{"compound": "KBiRu2O6", "space_group": "P4/mmm", "method": "GGA-PBE", "volume per atom [Å^3/atom]": 12}
{"compound": "full-Heusler TaRu2Al", "system": "at 15 GPa", "method": "MS2", "near-Fermi-level density of states (DOS, window half-width ≈ 0.2 eV) [states/eV per atom]": 0.036}
{"compound": "hexagonal-diamond Ge", "space_group": "P63/mmc", "system": "-0.75% biaxial strain in the (0001) plane", "method": "GFN1-xTB (tight binding)", "volume per atom [Å^3/atom]": 24, "experiment": "unstrained Ge (Fd-3m): volume = 22.64 Å³/atom (298 K, diffraction)"}
{"compound": "MgTiO3", "space_group": "R-3", "system": "on the lattice of CdTiO3", "method": "r²SCAN", "calculated minimum direct energy gap [eV]": 3.868, "experiment": "unstrained MgTiO3 (R-3): band gap = 3.7 eV (298 K)"}
{"compound": "cubic NaAsF6", "system": "on the lattice of NaPF6", "method": "GGA-PBEsol", "electron effective mass [m0]": 0.91}
{"compound": "Sn4S3Se4Te", "space_group": "P3m1", "system": "+3% uniaxial strain along [0001], other dimensions held", "method": "r²SCAN+D3(BJ)", "near-Fermi-level density of states (DOS, window half-width ≈ 0.4 eV) [states/eV per atom]": 0.117, "energy relative to the unstrained structure [meV per atom]": 1.655, "σ_uniaxial (tensile > 0) [GPa]": 0.694}
{"compound": "HfZrNbN3", "space_group": "P3m1", "method": "PET-OMat-S (machine-learned potential)", "ΔHf [eV atom⁻¹]": -1.5}
{"compound": "Sr2ScNbO6", "space_group": "Amm2", "method": "LDA", "calculated E_gap [eV]": 1.4}